Computed values

- Al2AsN [P4/mmm], -4.5% [100] uniaxial strain, lateral dimensions fixed: PET-MAD-S 1.6 (machine-learned potential) lowest optical phonon at the zone centre (negative if imaginary) -354.0 cm⁻¹
- ScYN2 [C2/m]: PET-MAD-S 1.6 (machine-learned potential) volume 13.1 Å³/atom
- HgLi2I4 [I-4]: PBEsol computed band gap 2.05 eV
- Rh3ScB [Pm-3m]: PET-MAD-S 1.6 (machine-learned potential) formation energy -0.80 eV/atom
- CuZn2O3 [P3m1], P3m1 order with 17% unlike pairs: PBE computed band gap 0.00 eV
- SiGe [P3m1]: PET-OMAD-S (machine-learned potential) elastic constant C44 39.58 GPa, Poisson's ratio (Hill average) 0.246, Vickers hardness (empirical estimate) 6.998 GPa, longitudinal speed of sound in a polycrystal 5.915 km/s, transverse speed of sound in a polycrystal 3.432 km/s, elastic Debye temperature 409.3 K
- TaW2O8 [Amm2], +0.8% uniaxial strain along [010]: PBEsol density of states within about 0.4 eV of the Fermi level 0.192 states/eV per atom, energy relative to the unstrained cell 0.826 meV/atom, uniaxial stress, positive in tension 3.165 GPa
- NiFe [R-3m]: PBEsol volume 10.8 Å³/atom [experimental value: NiFe (P4/mmm): volume 11.49 Å³/atom (diffraction)]
- Ir3LaSi2 [P6/mmm]: revTPSS density of states within about 0.2 eV of the Fermi level 0.309 states/eV per atom
- BaCsClI2 [P4/mmm]: PBE volume 56.0 Å³/atom
- ordered Ge0.5Si0.5O2 [Fmmm]: HSE06@PBE computed band gap 5.78 eV
- In6Fe3La [Pmmn]: PBE lattice constant a 4.439 Å, lattice constant b 7.702 Å, lattice constant c 12.48 Å
- TaW2 [I4/mmm]: PBEsol density of states within about 0.2 eV of the Fermi level 0.388 states/eV per atom, mean Fermi velocity 8.139 10⁵ m/s
- Nb2TaHf3C6 [P-3m1], +1.2% (11-20) biaxial strain: PBE lattice constant a 3.245 Å, lattice constant c 16.03 Å, density 11.17 g/cm³, mean distance to the nearest neighbour 2.271 Å, shortest distance from C to its first shell of neighbours 2.254 Å, longest distance from C to its first shell of neighbours 2.347 Å
- V5Sb3P [P63/mcm]: PBE volume 16.3 Å³/atom
- ordered Li0.5Na1.5O [R-3m]: HSE06 computed band gap 2.29 eV
- Sb2STe2 [Cm]: r2SCAN+D3(BJ) volume 30.8 Å³/atom
- MgNi4Ge [P-6m2]: PET-OMat-S (machine-learned potential) formation energy -0.17 eV/atom
- BiIn3Ni8 [P-6m2], under 1.5 GPa: PBE lattice constant a 4.334 Å, lattice constant c 10.58 Å, density 9.868 g/cm³, mean distance to the nearest neighbour 2.533 Å, shortest distance from In to its first shell of neighbours 2.502 Å, longest distance from In to its first shell of neighbours 2.821 Å
- Pt4GeV [P-6m2], -1.2% (0001) biaxial strain: r2SCAN computed band gap 0.00 eV
- MoHfN [P3m1]: SevenNet-l3i5 (machine-learned potential) lowest optical phonon at the zone centre (negative if imaginary) 126.9 cm⁻¹
- Pb3Pd8Si [P-6m2], under 12 GPa: r2SCAN volume 16.0 Å³/atom
- ScAsO4 [I-4]: PBEsol computed band gap 4.61 eV
- Mg2AsI [R3m], -3% (0001) biaxial strain: LDA volume 29.2 Å³/atom
- AlCu2InO4 [P-3m1]: HSE06 computed band gap 2.14 eV
- HfZrNb2O8 [C222]: r2SCAN formation energy -3.15 eV/atom
- InBP2 [P3m1], +3% uniaxial deformation along [0001]: MACE-MPA-0 (machine-learned potential) volume 18.1 Å³/atom
- KNbO3 (potassium niobium oxide) [Pm-3m]: revPBE computed smallest direct gap 2.157 eV
- ordered Ge0.25Si0.75 [C2/m], under 4 GPa: GFN1-xTB (tight binding) volume 21.6 Å³/atom
- Pt2KS3 [R-3m]: HSE06@PBE computed smallest direct gap 2.118 eV
- NbN (niobium mononitride) [Fm-3m]: PBE density of states within about 0.2 eV of the Fermi level 0.455 states/eV per atom, mean Fermi velocity 8.640 10⁵ m/s
- GeBiSbTe4 [R3m], +2% biaxial (0001) strain at constant perpendicular cell length: PBEsol computed band gap 0.00 eV [experimental value: unstrained GeBiSbTe4 (trigonal, R-3m): band gap 0.2 eV]